Simulation summary

Compound & Symmetry & Case & Theory & Result & lab value \\
\hline
Li$_2$CoCl$_4$ & Cmmm & ε$_{biax}$ = -1.5% in the (001) plane & PBEsol & maximum site-projected spin moment 2.443 Bohr magnetons & unstrained Li2CoCl4 (Cmmm): ordered moment = 2.1 μB (for Co, 1.5 K, zero-field neutron powder diffraction) \\
PbVB3O7 & Cmme & - & r2SCAN & maximum site-projected spin moment 1.870 Bohr magnetons & - \\
LiV$_2$O$_5$ & Pmmn & - & PBEsol & maximum site-projected spin moment 0.346 Bohr magnetons & - \\
Na$_2$CuF$_4$ & P2$_1$/c & +3% uniaxial deformation along [010] & PBE & maximum site-projected spin moment 0.711 Bohr magnetons; strain energy 1.276 meV atom⁻¹; tension-positive uniaxial stress 1.258 GPa & - \\
kalininite (ZnCr$_2$S$_4$) & - & opposite spins on successive (001) layers & TASK & maximum site-projected spin moment 2.959 Bohr magnetons & - \\
Y3Cr13B2 & P6/mmm & - & PBE & maximum site-projected spin moment 0.000 Bohr magnetons & - \\
InFeO$_3$ & R3c & opposite spins on successive (0001) layers & PBE & maximum site-projected spin moment 3.583 Bohr magnetons & - \\
rhombohedral FeF$_3$ & - & ε$_{biax}$ = +3% in the (0001) plane & r2SCAN & maximum site-projected spin moment 4.200 Bohr magnetons & unstrained FeF3 (rhombohedral, R-3c): ordered moment = 4.45 μB (for Fe, neutron diffraction) \\
K$_6$Na$_3$MnBi$_4$ & P6$_3$/mmc & - & PBE & maximum site-projected spin moment 3.790 Bohr magnetons & - \\
Cr$_2$SeO$_6$ & P4$_2$/mnm & - & r2SCAN & maximum site-projected spin moment 2.750 Bohr magnetons & - \\
Sn2FeWO6 & C2/m & - & PBE+U & maximum site-projected spin moment 3.750 Bohr magnetons & - \\
CrRbO$_2$ & R$\bar{3}$m & at 10 GPa & HSE03 & maximum site-projected spin moment 2.453 Bohr magnetons & - \\
K$_5$MnO$_4$ & Pmn2$_1$ & - & r2SCAN & maximum site-projected spin moment 3.590 Bohr magnetons & - \\
NiMn$_2$SnO$_6$ & R3 & ε$_{biax}$ = -1.5% in the (0001) plane & HSE03 & maximum site-projected spin moment 4.226 Bohr magnetons & - \\
Ba3CuVO6 & C2/c & - & r2SCAN & maximum site-projected spin moment 0.970 Bohr magnetons & - \\
MnCr2O4 & I41md & - & PBE & maximum site-projected spin moment 4.168 Bohr magnetons & - \\
Cs$_3$FeCo$_2$F$_9$ & P6$_3$/mmc & - & PBE+U & maximum site-projected spin moment 3.810 Bohr magnetons & - \\
Mg$_3$NiGa$_9$Si$_5$ & P$\bar{6}$2m & - & PBE & maximum site-projected spin moment 0.000 Bohr magnetons & - \\
MnSe & R$\bar{3}$m & - & LDA & maximum site-projected spin moment 3.902 Bohr magnetons; hole conductivity effective mass (directional harmonic mean) 0.182 mₑ & - \\
Cr$_2$SSe & P3m1 & - & HSE06 & maximum site-projected spin moment 3.821 Bohr magnetons & - \\
Gd2O2S & P-3m1 & on the lattice of Lu2O2S & PBE & maximum site-projected spin moment 6.762 Bohr magnetons & unstrained Gd2O2S (P-3m1): ordered moment = 6.78 μB (powder, for Gd, 1.8 K, magnetisation plateau above 12 T) \\
Co$_2$SO$_6$ & P4$_2$/mnm & - & PBE+U & maximum site-projected spin moment 2.990 Bohr magnetons & - \\
Cs2NaCoF6 & R-3m & +1% biaxial strain in the (0001) plane, other dimensions held & r2SCAN+rVV10 & maximum site-projected spin moment 3.118 Bohr magnetons; strain energy 0.994 meV atom⁻¹; average in-plane stress (σ$_{xx}$ + σ$_{yy}$)/2 (tensile > 0) 0.947 GPa & - \\
NiAlF$_5$ & C2/m & ε$_{biax}$ = +0.8% in the (001) plane & PBEsol & maximum site-projected spin moment 1.702 Bohr magnetons; strain energy 0.793 meV atom⁻¹; average in-plane stress (σ$_{xx}$ + σ$_{yy}$)/2 (tensile > 0) 2.185 GPa & - \\
FeVO$_3$ & R3c & - & HSE06 & maximum site-projected spin moment 3.910 Bohr magnetons & - \\
V$_4$SiSb$_2$ & I4/mcm & - & PBE & maximum site-projected spin moment 0.000 Bohr magnetons & - \\
Ba$_2$SrMn$_3$O$_9$ & P6$_3$/mmc & - & PBE+U & maximum site-projected spin moment 3.010 Bohr magnetons & - \\
La$_2$NiO$_4$ & Fmmm & applied [110]–[001] shear of +4.5% & r2SCAN & maximum site-projected spin moment 1.504 Bohr magnetons & unstrained La2NiO4 (P42/ncm): ordered moment = 1.7 μB (for Ni, roughly) \\
MgFeClBr$_3$ & - & isolated sheet, uniaxial strain of +2% in the sheet plane, transverse to the shortest primitive vector & HSEsol & maximum site-projected spin moment 3.618 Bohr magnetons & - \\
Ag$_2$CoSi$_2$O$_6$ & Fdd2 & - & r2SCAN & maximum site-projected spin moment 2.650 Bohr magnetons & - \\
Rb2CoGe2O6 & C2221 & - & r2SCAN & maximum site-projected spin moment 2.640 Bohr magnetons & - \\
Hg2Mn3O8 & C2/m & - & PBE0 & maximum site-projected spin moment 3.007 Bohr magnetons & - \\